DFT-r2SCAN gives Pd7Mn in Fm-3m a total magnetic moment per atom of 0.8 Bohr magnetons per atom. DFT-r2SCAN predicts that BiLa2Li3Te2O12 in I4_122 has a crystal density of 6.19 g cm⁻³, a formation energy ΔEcp relative to the most competing phases of 0 meV per atom and an E_coh of 4.87 eV atom⁻¹. Meep, on r2SCAN gives MoNbTa2CN3 in P3m1 a wire-grid PER at 365 nm of 44.3 dB and a wire-grid polarizer transmittance at 365 nm of 59 %. perturbation theory (r2SCAN) predicts that CuAu2TaTe4 in P31 has an electronic dielectric constant supplied to AMSET of 9.0. DFT-r2SCAN gives Ca3Mg5Zn10 in Cc a total magnetic moment per atom of 0.0 Bohr magnetons per atom. DFT-r2SCAN predicts that TiZr5Hf6Ba12O36 in P4/mmm has a compression modulus of 168 GPa. r2SCAN+rVV10 gives CuSrSb in P6_3/mmc a formation energy per atom of -0.8 eV atom⁻¹. Boltzmann equation in r2SCAN predicts that Pd3K4Cs2C6 in P31m has an off-diagonal share of κ_lat at 300 K with the r2SCAN meta-GGA of 13 %, a r2SCAN Boltzmann-transport lattice thermal conductivity anisotropy (highest/lowest direction) at 300 K of 9.87, a lattice thermal conductivity along the least conductive direction at 300 K (BTE, r2SCAN) of 0.70 W/(m K), a r2SCAN average phonon linewidth-to-frequency ratio at 300 K of 6.0 % and a κl,avg (300 K, phonon BTE, r2SCAN) of 2.76 W/(m K). r2SCAN+U gives La2Co2O5 in Pnma a maximum on-site magnetic moment of 2.51 Bohr magnetons, a saturation magnetic polarisation Js of 0.00 T and an energy change from FM to the most stable non-FM ordering of -56 meV per magnetic atom. r2SCAN+rVV10 predicts that ErCl3 in Pnnm (remark: 4f moments left out) has a total magnetic moment per atom of 0.0 Bohr magnetons per atom. phonons alone in r2SCAN, at 300 K predicts that Cu2CaNaH6 in Fm-3m (spin-orbit: if heavy) has a ρph(300 K) of 8.14 μΩ-cm and a conduction-electron mean free path at 300 K calculated with r2SCAN plus any correction for spin-orbit interaction of 26.7 nm. DFT-r2SCAN gives Ca7Nb8O24 in Pm (wavelength: 633, thickness: 10) an a* of 38, a b* of -10, a C* value in CIELAB colour space of 39, a solar absorption efficiency of a flat surface of 56 %, a visible light transmittance of a film 10 nm thick of 95 % and an energy width of the hyperbolic regime of 0.00 eV. a search for other structures (r2SCAN, from learned potentials' guesses) predicts that Tc2Cr3C4 in R3m has a ΔE from this crystal to the lowest-energy alternative found by structure search of -22 meV per atom. DFT-r2SCAN predicts that Ge3SbO8 in Immm has a crystal density of 6.19 g cm⁻³, a formation energy ΔEcp relative to the most competing phases of 154 meV per atom, an E_coh of 4.62 eV atom⁻¹ and a Fermi-level density of states of 0.13 per eV per atom. DFT-PBEsol gives ordered BaLaGa4.5Al1.5ThN9 in P1 a modulus of rigidity of 56 GPa and an elastic modulus of 149 GPa. Boltzmann equation in PET-OMat, on a structure that the potential relaxed and DFT didn't predicts that CeBaAs2 in Fd-3m (temperature: 300) has a ratio of coherences' conductivity κC to total lattice thermal conductivity at 300 K (Boltzmann equation, machine-learned force field) of 6.47 %, a 4ph share of the total scattering rate of heat-carrying phonons at 300 K (phonon BTE with an ML potential) of 9.3 %, a MLIP-BTE mean free path Λ50 at 50% thermal conductivity accumulation at 300 K of 32.9 nm, a phonon thermal conductivity along a at 300 K from the BTE with MLIP force constants of 5.67 W/(m K), a lattice contribution to the thermal conductivity along b at 300 K (Boltzmann transport, ML interatomic potential) of 5.67 W/(m K) and a lattice thermal conductivity κL in the c direction at 300 K from the phonon BTE with a machine learning interatomic potential of 5.67 W/(m K). MPB, on r2SCAN with the gap of HSE06 gives SrAlTh2TaO9 in P21 a lower wavelength bound of a waveguide's anomalous-dispersion regime of 546 nm. r2SCAN+U gives Cu5Tm2Ca2O10 in P2_1/c (temperature: 300) a Γ_4ph/Γ_total of heat-carrying phonons at 300 K (r2SCAN+U, BTE) of 10.4 % and a r2SCAN+U BTE phonon MFP at 50% thermal conductivity accumulation at 300 K of 23.3 nm. DFT-r2SCAN predicts that AgLaBaO2 in Cmcm has a formation energy per atom of -2.3 eV atom⁻¹. DFT-r2SCAN gives AlTi3O in Cmcm an average volume per atom of 14 Å³ per atom. When RbAu (Pm-3m) is measured, the volume is 34.64 Å³/atom (diffraction). r2SCAN+rVV10 predicts that RbAu in Fm-3m has an average volume per atom of 40 Å³ per atom. DFT-r2SCAN predicts that Ti4AlSiN2 in Pmmn has a crystal density of 4.53 g cm⁻³, a formation energy ΔEcp relative to the most competing phases of 48 meV per atom, an E_coh of 5.87 eV atom⁻¹ and a Fermi-level density of states of 0.38 per eV per atom. DFT-HSE06 predicts that Y2VO8As in I-4m2 has a calculated direct band gap of 5.06 eV and a calculated Eg (with SOC) of 5.06 eV. DFT-HSE06 predicts that VSO4 in Cmcm has a calculated direct band gap of 4.44 eV. r2SCAN+DMFT at 600 K with no U on the anions, paramagnetic, from the conductivity under 0.5 eV gives TiCrO3 in Cc (double counting: following, bands: r2scan, kelvin: 600, wavelength: 633) (remark: as a metal, which may be false) an effective plasma frequency ωp from the DMFT optical spectral weight below 0.5 eV of 2.14 eV. Boltzmann equation in r2SCAN+U gives Cu2BaO4 in Fmmm (temperature: 300) an orientation-averaged phonon thermal conductivity at T = 300 K from r²SCAN+U Boltzmann transport calculations of 13.99 W/(m K), a lattice thermal conductivity along the least conductive direction at 300 K (r2SCAN+U) of 4.05 W/(m K), a lattice thermal conductivity anisotropy κ_max/κ_min at 300 K (r2SCAN+U) of 7.9, a mode-averaged phonon linewidth normalized by frequency at 300 K in r2SCAN with a Hubbard U correction of 1.4 % and a relative contribution of phonon coherences to the lattice thermal conductivity at 300 K (BTE, r2SCAN+U) of 2.08 %. DFT-r2SCAN gives Al2SeO6 in P321 a calculated bandgap energy of 3.3 eV. G₀W₀@r2SCAN (with r2SCAN's spin-orbit coupling added) predicts that ordered Hf0.5Ti0.5O2 in P2/c has a smallest direct bandgap in single-shot GW (G₀W₀) with spin–orbit effects of 5.19 eV and a lowest direct bandgap relative to the fundamental bandgap (one-shot GW with spin-orbit interaction) of 0.02 eV. DFT-r2SCAN gives Cu3Pt2 in P6_3/mmc a crystal density of 14.52 g cm⁻³, a formation energy ΔEcp relative to the most competing phases of 46 meV per atom, an E_coh of 4.74 eV atom⁻¹ and a Fermi-level density of states of 0.36 per eV per atom. DFT-r2SCAN gives lithium metavanadate in R3c a hydrostatic piezoelectric coefficient dh of 8.9 pC/N, a minimum principal converse piezoelectric coefficient d with the field along the polar axis of 0.2 pC/N, a maximum shear piezoelectric coefficient of 189.9 pC/N, a largest squared coupling factor of the thickness-shear mode of 72.0 % and a clamped-film sensing figure of merit of 12.6 GV/m. AMSET without the carriers' screening of phonons (r2SCAN's bands fitted to HSE06's, with spin-orbit coupling) gives platinum diiodide in Pnnm (temperature: 900, bands: hse06, carriers: electrons, doping: 19) a Fröhlich scattering rate for electrons in the pristine material at 900 K of 167.8 per ps and an AMSET thermopower at n = 10¹⁹ cm⁻³ and T = 900 K of -631 μV/K. r2SCAN+rVV10 gives MgGe4Te5 in I4 an average volume per atom of 27 Å³ per atom.